* Mg4I5Br3 in Cm: PET-OMAD-S+D3(BJ) (machine-learned potential) B0 24 GPa
* AlInO3 in R32, rhombohedral: PBEsol B0 201 GPa
* As3PTe4Th4 in I-42m, tetragonal: SevenNet-l3i5 (machine-learned potential) B0 70 GPa
* Ge3MoSi3W2 in C2, monoclinic: PET-MAD-S 1.6+D3(BJ) (machine-learned potential) B0 187 GPa
* GaSbTi in Fdd2, orthorhombic: PET-OMat-S (machine-learned potential) B0 90 GPa
* Co3Ir3MoTi in Pm, monoclinic: SevenNet-l3i5 (machine-learned potential) B0 250 GPa
* Ge3Si2Sn in P3m1, trigonal: PBE B0 62 GPa
* InO3Sc in R3c, rhombohedral: SevenNet-l3i5 (machine-learned potential) B0 160 GPa
* HfSi2Zr in Pmc21, orthorhombic: SevenNet-0 (machine-learned potential) B0 144 GPa
* Al5AsIn2Sb6 in Cm, monoclinic: PET-MAD-S 1.6 (machine-learned potential) B0 50 GPa
* InGa2Al3As2P4 in Cm: PET-OMat-S (machine-learned potential) B0 70 GPa
* In4PAs3 in Amm2: PBEsol B0 58 GPa
* C2MoSi in P63mc, hexagonal: PBEsol B0 224 GPa
* In5P4As in R3m: GFN1-xTB (tight binding) B0 65 GPa
* IrPtSi2 in P21/m, monoclinic: SevenNet-l3i5 (machine-learned potential) B0 178 GPa
* rocksalt HfN in Fm-3m, cubic: r²SCAN B0 284 GPa; vs experiment: bulk modulus 260 GPa